DFT results

Task: estimate the RPBE result for barium magnesium fluoride (BaMgF4) (Cmc21).
Answer: single-crystal elastic constant C33 85.2 GPa, single-crystal elastic constant C44 14.8 GPa and single-crystal elastic constant C66 25.3 GPa

Experiment gives BaY2CuO5 (Pnma) a formation enthalpy of -2660 kJ/mol (orthorhombic Pnma, 298 K, dissolution calorimetry).
Task: estimate the r²SCAN+D4 result for green phase Y211.
Answer: formation energy -3.03 eV per atom